## Cu3Au-type Pt₃Mn
PBEsol results
density ρ: 18.31 g/cm3
average nearest-neighbor distance: 2.738 Å
unit-cell parameter a: 3.872 Å
avg. NN distance at the Pt site (12 neighbors): 2.738 Å
measured: a = 3.89 Å

## cubic Cd₃ZnSe₄ (P4̄3m, #215)
PBEsol results
density ρ: 5.593 g/cm3
average nearest-neighbor distance: 2.525 Å
unit-cell parameter a: 5.975 Å
avg. NN distance at the Se site (4 neighbors): 2.589 Å

## hexagonal Al₄SeS₃ (P6̄m2, #187)
PBE+D3(BJ) results
density ρ: 2.646 g/cm3
average nearest-neighbor distance: 2.346 Å
unit-cell parameter a: 3.592 Å
cell length c: 31.80 Å

## orthorhombic barium metatitanate (Amm2, #38)
LDA results
density ρ: 6.224 g/cm3
average nearest-neighbor distance: 2.072 Å
unit-cell parameter a: 3.940 Å
b-axis lattice constant: 5.615 Å
cell length c: 5.625 Å
shortest interatomic distance involving Ti: 1.878 Å
measured: a = 3.99, b = 5.669, c = 5.682 Å (diffraction, on the paper's own axes); BaTiO3 (phase not stated): density 5.9 g/cm³ (described as isotropic)

## orthorhombic Al₅Y₃N₈ (Cmm2, #35)
LDA results
density ρ: 5.070 g/cm3
average nearest-neighbor distance: 2.072 Å
unit-cell parameter a: 6.092 Å
b-axis lattice constant: 8.980 Å
cell length c: 6.151 Å
avg. NN distance at the Al site (6 neighbors): 2.132 Å

## cubic SnSiO₄ (F4̄3m, #216)
PBE results
density ρ: 2.559 g/cm3
average nearest-neighbor distance: 1.671 Å
unit-cell parameter a: 8.179 Å
avg. NN distance at the Sn site (4 neighbors): 1.920 Å

## tetragonal BST 50/50 (P4/mmm, #123), P4/mmm-type order, 67% pairs of dissimilar atoms
PBEsol results
remark: doubtful: the cells may differ in a second way, such as a distortion that only some of them made, so their differences needn't come from the stated change
density ρ: 5.671 g/cm3
average nearest-neighbor distance: 2.129 Å

## monoclinic MnTiS₄ (P2₁/c, #14)
PBEsol results
density ρ: 4.108 g/cm3
average nearest-neighbor distance: 2.298 Å
unit-cell parameter a: 5.817 Å
b-axis lattice constant: 5.638 Å
cell length c: 5.700 Å
β (conventional cell): 92.45 °

## zincblende manganese monoantimonide
PBEsol results
density ρ: 5.246 g/cm3
average nearest-neighbor distance: 2.629 Å
unit-cell parameter a: 6.071 Å
shortest interatomic distance involving Mn: 2.629 Å
measured: MnSb (P63/mmc): density 6.9 g/cm³

## K2NiF4-type VSr₂O₄
PBEsol results
density ρ: 5.394 g/cm3
average nearest-neighbor distance: 2.078 Å
unit-cell parameter a: 3.772 Å
cell length c: 12.56 Å
avg. NN distance at the V site (6 neighbors): 1.918 Å
measured: a = 3.834, c = 12.57 Å (tetragonal, polycrystal, powder X-ray diffraction)

## cubic MoW₃ (Pm3̄m, #221)
PBE results
density ρ: 16.47 g/cm3
average nearest-neighbor distance: 2.847 Å
unit-cell parameter a: 4.026 Å
avg. NN distance at the Mo site (12 neighbors): 2.847 Å

## trigonal MnCdSSe (P3m1, #156), AFM, alternating (101̄1) planes
PBE results
density ρ: 4.533 g/cm3
average nearest-neighbor distance: 2.467 Å

## tetragonal AgTi₂ (I4/mmm, #139)
PBEsol results
density ρ: 6.803 g/cm3
average nearest-neighbor distance: 2.808 Å
unit-cell parameter a: 2.884 Å
cell length c: 11.95 Å
avg. NN distance at the Ti site (12 neighbors): 2.849 Å
measured: a = 2.95 Å (MoSi2 type (C11b))

## PbSrHfTiO6 (F-43m)
PBE results
density ρ: 7.724 g/cm3
average nearest-neighbor distance: 2.162 Å
unit-cell parameter a: 8.096 Å
avg. NN distance at the Pb site (12 neighbors): 2.863 Å

## tetragonal CuSnO₂ (P4mm, #99)
PBE+D3(BJ) results
density ρ: 5.818 g/cm3
average nearest-neighbor distance: 2.032 Å
unit-cell parameter a: 3.847 Å
avg. NN distance at the Cu site (4 neighbors): 1.955 Å

## monoclinic SbPO₅ (Cc, #9)
PBE results
density ρ: 3.153 g/cm3
average nearest-neighbor distance: 1.670 Å
unit-cell parameter a: 6.364 Å
b-axis lattice constant: 18.57 Å
cell length c: 4.847 Å
β (conventional cell): 121.2 °

## A15-type V₃Ge
PBEsol results
density ρ: 7.183 g/cm3
average nearest-neighbor distance: 2.423 Å
unit-cell parameter a: 4.706 Å
avg. NN distance at the V site (14 neighbors): 2.735 Å
measured: a = 4.77 Å (powder)

## cubic Co₄NbTi (F4̄3m, #216), (001) in-plane biaxial strain of -1.5%
PBE results
density ρ: 8.501 g/cm3
average nearest-neighbor distance: 2.456 Å
shortest bond length from Nb to its first coordination sphere: 2.740 Å
first-shell Nb bond distance (max.): 2.880 Å
out-of-plane strain normal to (001): 1.365 %

## ScZn5 (P6/mmm)
PBE results
density ρ: 6.331 g/cm3
average nearest-neighbor distance: 2.644 Å
unit-cell parameter a: 5.184 Å
cell length c: 4.191 Å
Zn-site bond distance averaged over the first neighbor shell: 2.581 Å

## 2H-SiC (P63mc)
PBEsol results
density ρ: 3.197 g/cm3
average nearest-neighbor distance: 1.888 Å
unit-cell parameter a: 3.083 Å
cell length c: 5.060 Å
avg. NN distance at the C site (4 neighbors): 1.891 Å
measured: density 3.2 g/cm³ (2H wurtzite, single crystal, X-ray density, X-ray diffraction), a = 3.081, c = 5.039 Å (α, wurtzite)

## copper, (001) in-plane biaxial strain of +1.6%
PBE results
density ρ: 8.690 g/cm3
average nearest-neighbor distance: 2.563 Å
shortest bond length from Cu to its first coordination sphere: 2.563 Å
first-shell Cu bond distance (max.): 2.616 Å
out-of-plane strain normal to (001): -2.487 %
measured: unstrained Cu (Fm-3m): density 8.93 g/cm³ (wire)

## BaCaHg2O4 (P4/mmm)
PBE results
density ρ: 7.703 g/cm3
average nearest-neighbor distance: 2.383 Å
unit-cell parameter a: 4.468 Å
cell length c: 6.938 Å
avg. NN distance at the Hg site (4 neighbors): 2.234 Å

## monoclinic PbSn₂Si₅ (Pm, #6)
PBE results
density ρ: 4.623 g/cm3
average nearest-neighbor distance: 2.466 Å
unit-cell parameter a: 5.973 Å
b-axis lattice constant: 4.200 Å
cell length c: 8.377 Å
β (conventional cell): 90.30 °

## orthorhombic Zn₃SeTe₂ (Imm2, #44)
r2SCAN results
density ρ: 5.538 g/cm3
average nearest-neighbor distance: 2.523 Å
unit-cell parameter a: 4.223 Å
b-axis lattice constant: 12.66 Å
cell length c: 5.949 Å
avg. NN distance at the Zn site (4 neighbors): 2.584 Å